ordered ScIn₀.₅Al₀.₅O₃ [R3] was studied in SevenNet-0 (machine-learned potential), where its shear modulus (Hill average) equals 73.03 GPa, its Young's modulus (Hill average) equals 192.1 GPa, its elastic constant C11 equals 295.8 GPa, its elastic constant C12 equals 148.5 GPa, its elastic constant C13 equals 111.1 GPa and its elastic constant C33 equals 240.9 GPa.

15R-zinc(II) sulfide (-1.2% uniaxial strain along [11-20]) was studied in PBE, where its electron effective mass equals 0.17 m_e. Experimentally, unstrained ZnS (F-43m) has an electron mass of 0.2 m_e (infrared cyclotron resonance in pulsed fields).

HgF2 [Fm-3m] (on the lattice of CdF2) was studied in PBE, where its Poisson's ratio (Hill average) equals 0.429, its longitudinal speed of sound in a polycrystal equals 4.046 km/s, its transverse speed of sound in a polycrystal equals 1.424 km/s and its elastic Debye temperature equals 201.0 K.

TaVCN [P31m] (+1.5% uniaxial strain along [11-20], other dimensions held) was studied in r2SCAN, where its density of states within about 0.4 eV of the Fermi level equals 0.612 states/eV per atom, its energy relative to the unstrained cell equals 3.871 meV/atom and its uniaxial stress, positive in tension equals 8.202 GPa.

K₂CuAsCl₆ [Fm3̄m] was studied in SevenNet-l3i5 (machine-learned potential), where its lowest optical phonon at the zone centre (negative if imaginary) equals -46.52 cm⁻¹.

Within PBE, ordered Hf₀.₁₂₅Zr₀.₇₅Ti₀.₁₂₅N [P2/m] (-3% uniaxial strain along [010]) is found to have a density of states within about 0.4 eV of the Fermi level of 0.323 states/eV per atom.

SmCe [P4/mmm] was studied in PET-OMat-S (machine-learned potential), where its elastic constant C44 equals 26.72 GPa, its Poisson's ratio (Hill average) equals 0.216, its longitudinal speed of sound in a polycrystal equals 2.721 km/s, its transverse speed of sound in a polycrystal equals 1.638 km/s and its elastic Debye temperature equals 170.5 K.

Within r2SCAN, ordered Ga₀.₅Al₁.₅O₃ [R3̄] is found to have a lattice constant a of 4.871 Å, a lattice constant c of 13.51 Å, a density of 4.425 g/cm³ and a mean distance to the nearest neighbour of 1.858 Å.

PdNiGe2 [Pmn21] (-1% uniaxial strain along [001]) was studied in PBE, where its volume equals 15.2 Å³/atom.

Within Stillinger-Weber (force field), a sheet of MoSTe (-2% biaxial strain in its plane) (remark: without LO-TO splitting) is found to have a highest zone-center phonon of 487 cm-1.

ordered Cd₀.₅Hg₀.₅S₀.₅Se₀.₅ [R3m] was studied in r2SCAN, where its volume equals 27.5 Å³/atom.

GeSi3 [P-4m2] was studied in GFN1-xTB (tight binding), where its lowest optical phonon at the zone centre (negative if imaginary) equals 101.4 cm⁻¹.

cubic CsPbF3 [Pm-3m] was studied in vdW-DF-C09, where its calculated smallest direct gap equals 2.682 eV.

Within PBEsol, ordered Zr₀.₂₅Ti₀.₇₅Si [Pmm2] is found to have a density of states within about 0.2 eV of the Fermi level of 0.497 states/eV per atom.

ordered Hf₀.₅Ti₀.₅N [P6̄m2] was studied in r2SCAN (remark: doubtful), where its mean distance from the Hf site to its 6 nearest neighbours equals 2.221 Å.

InGaAlP₃ [Cm] (at 4 GPa) was studied in GW (G₀W₀@PBE), where its calculated smallest direct gap equals 2.319 eV.